Q: What does SevenNet-l3i5 (machine-learned potential) give for Mn6BGe2 (space group P-62m) (remark: doubtful: it relaxed to a cell whose proportions differ from the given one's by over 8%)?
A: The minimum optical phonon frequency ω_min at the Γ point (imaginary modes negative) is 87.22 1/cm.

Task: estimate the HSE06+D3 result for C4F6 (space group R-3m) (+1% biaxial strain in the (0001) plane).
Answer: computed minimum direct band gap 7.728 eV, strain energy per atom -0.433 meV/atom and mean in-plane stress (negative in compression) 0.163 GPa

Q: What does DFT-PBEsol give for wurtz-stannite AgCd2GaS4?
A: The mean atomic volume is 22.8 Å³/atom.
Experiment gives it a volume of 23.30 Å³/atom (293 K, diffraction).

Task: estimate the MACE-MPA-0 (machine-learned potential) result for MoAg2Co (space group Cmcm, no. 63).
Answer: formation energy from the elements 0.51 eV/atom

Task: estimate the PET-OMat-S (machine-learned potential) result for Mn5Sn2Si (space group Cmmm, no. 65).
Answer: formation energy from the elements 0.10 eV/atom

Q: What does MACE-MPA-0 (machine-learned potential) give for ordered Sn0.75Ge0.25O2 (space group Immm, no. 71) ((001)-plane biaxial strain: -2.4%, cell clamped out of plane)?
A: The strain energy per atom is 24.19 meV/atom and the mean in-plane stress (negative in compression) is -14.57 GPa.

Task: estimate the DFT (LDA) result for hexagonal tungsten(VI) oxide (space group P6/mmm, no. 191) ((11-20) plane strained biaxially by +1%) (remark: doubtful).
Answer: harmonic average of the effective mass of holes over crystal directions 1.752 mₑ

Q: What does TASK give for Nb2Hf2S7Te (space group Pm)?
A: The density of states N(E) averaged over approximately EF ± 0.4 eV is 0.526 states/eV per atom.

Task: estimate the PBE0 result for LaCrCl2F4 (space group I4/mmm, no. 139) (antiferromagnetic order between adjacent (110) planes).
Answer: computed energy gap 4.91 eV

Task: estimate the DFT-PBEsol result for In2Ti2Al3Sb7 (space group R3m, no. 160).
Answer: computed energy gap 0.00 eV

Task: estimate the revTPSS result for KAlSe2 (space group I4/mcm).
Answer: mean atomic volume 26.1 Å³/atom

Q: What does DFT (r2SCAN) give for Co4AgRu5 (space group P4/mmm, no. 123) (+2% axial strain along [100] at fixed cross-section) (remark: doubtful)?
A: The strain energy per atom is 4.412 meV/atom and the uniaxial tensile stress (negative in compression) is 4.463 GPa.

Task: estimate the GAM result for Ge2AlTaO6 (space group R-3) (R-3 order with 100% unlike pairs) (remark: doubtful: it includes the strain energy of another functional's geometry).
Answer: energy relative to the R3 ordering 0.482 meV/atom

Q: What does hybrid DFT (HSE06) give for Na2Li2MoO4 (space group C2/m, no. 12) (remark: doubtful: differences from other cells or methods may come from unequal k-meshes, smearings or other settings)?
A: The largest on-site spin moment is 1.274 μB.

Q: What does DFT-PBEsol give for As2S2Te (space group I4/mmm, no. 139) (lattice fixed to that of Sb2S2Te)?
A: The density of states N(E) averaged over approximately EF ± 0.2 eV is 0.415 states/eV per atom.

Q: What does MS-PBEl give for TaPd (space group P4/nmm, no. 129) (uniaxial strain ε = +1% along [100])?
A: The density of states N(E) averaged over approximately EF ± 0.2 eV is 0.508 states/eV per atom, the average Fermi velocity is 4.741 10⁵ m/s, the strain energy per atom is 0.587 meV/atom and the uniaxial tensile stress (negative in compression) is 1.105 GPa.

Q: What does r2SCAN+SOC give for NaAu3ZrSe2S2 (space group Cmm2, no. 35)?
A: The harmonic average of the effective mass of holes over crystal directions is 0.585 mₑ.

Task: estimate the DFT-PBEsol result for MgNi2Si3 (space group I4/mmm, no. 139).
Answer: density of states N(E) averaged over approximately EF ± 0.4 eV 0.486 states/eV per atom

Q: What does PBEsol+D3 give for Ga2AlP3 (space group Cm, no. 8) (at 4 gigapascals) (remark: doubtful)?
A: The CBM effective mass is 0.28 mₑ.

Q: What does DFT (r2SCAN) give for CdAuF5 (space group P-1, no. 2) ((001) plane strained biaxially by -2.25%)?
A: The computed minimum direct band gap is 2.735 eV.

Task: estimate the HSE06+D3(BJ) result for NbSn2S6 (space group C2/m, no. 12).
Answer: mean atomic volume 20.9 Å³/atom

Task: estimate the DFT (r2SCAN) result for SrZrO3 (SZO) (space group Cmcm, no. 63) (at 7.5 gigapascals).
Answer: mean atomic volume 13.4 Å³/atom
In experiments on SrZrO3 (Pnma) at ambient pressure, the volume is 13.79 Å³/atom (diffraction).

Task: estimate the DFT (r2SCAN) result for MnNi (space group Cmmm, no. 65).
Answer: density of states N(E) averaged over approximately EF ± 0.2 eV 0.803 states/eV per atom, spin polarization around the Fermi energy -5.32 % and largest on-site spin moment 3.369 μB

Task: estimate the hybrid DFT (HSE06) result for MgMnMo2O8 (space group P2, no. 3) ((010)-plane biaxial strain: +1%, cell clamped out of plane).
Answer: computed energy gap 2.69 eV